First-principles data

SnSSe in P3m1, #156, neutral Se-on-Sn antisite defect (next to 6 Se), 36-atom cell by HSE06@PBE -> calculated maximum bandgap in the neighbourhood of the Fermi energy 1.274 eV, calculated energy gap between occupied and unoccupied states 1.274 eV; vs experiment: SnSSe (alloy, P-3m1): band gap = 1.59 eV (nanostructure, diffuse reflectance)
Sb2SeSTe in Pm, #6 by DFT (LDA) (remark: doubtful: the gap is so narrow that the bands may be inverted) -> average electron effective mass 0.14 m_0
Ba2LaNbO6 in C2/m, #12, (010) facet, 12.1 Å film by PET-OMAD-S (machine-learned potential) -> surface energy γ 0.86 J m⁻²
HfMoS4 in Cm by DFT (LDA) -> calculated bandgap 0.00 eV
GeSeS in Cc, #9 by optB88-vdW (remark: doubtful) -> reciprocal of the direction-averaged inverse hole effective mass 2.545 m_0
Cu2In2SSe3 in C2, #5 by DFT (LDA) -> calculated energy gap between occupied and unoccupied states 0.000 eV
LiCuO2 in C2/m, (100) surface, 10.0 Å film by DFT-PBEsol -> ⟨d_NN⟩ 1.889 Å, slab thickness between the outermost nuclei 8.110 Å, min. internuclear distance 1.831 Å
HfSbCl in P3m1, #156, two-dimensional crystal, 2 layers by PBE+D3(BJ) -> mean density of states in a window of roughly ±0.2 eV centred on E_F 0.546 states/eV per atom
SrPbTi2O6 in Pmm2, neutral Ti vacancy, 30-atom cell, from the pure elements by SCAN (remark: doubtful: it includes the strain energy of another functional's geometry) -> formation energy E_f 14.31 eV
MgZn2O3 in Imm2, #44, (010) facet, 19.6 Å film by DFT-PBE -> electron affinity 4.62 eV
GaAl2BAs4 in Pm, #6, neutral missing As atom (site 4 of 4), 32-atom cell by DFT-PBE -> total magnetization of the cell 0.922 μB, largest local magnetic moment (spin contribution) 0.123 μB
ordered WTe1.5S0.5, two-dimensional crystal by RPBE (remark: doubtful: it includes the strain energy of another functional's geometry) -> ΔE_f -0.22 eV/atom
α-germanium(II) telluride in R3m, #160, (11-20) facet, 12.5 Å film by DFT-PBEsol -> valence band maximum below the vacuum level 4.68 eV
plumbous bromide in P-3m1, #164, two-dimensional crystal, 1 layer by MACE-MPA-0 (machine-learned potential) (remark: doubtful: it includes the strain energy of another functional's geometry) -> ΔE_f -1.10 eV/atom
CSi3 in P3m1, #156, (11-20) facet, 10.1 Å film by optB88-vdW -> work function φ 4.59 eV
ordered InSb0.75As0.25 in I-42m, #121 by r2SCAN+SOC -> mean density of states in a window of roughly ±0.4 eV centred on E_F 0.418 states/eV per atom